Calculated properties

GaS (R3m) was studied in PET-MAD-S 1.6+D3(BJ) (machine-learned potential), where its volume equals 21.3 Å³/atom. As measured, GaS (P63/mmc) has a volume of 21.57 Å³/atom (diffraction).
bcc Pt was studied in GGA-PBE, where its volume equals 15.8 Å³/atom. In experiments on Pt (Fm-3m), the volume is 15.08 Å³/atom (diffraction).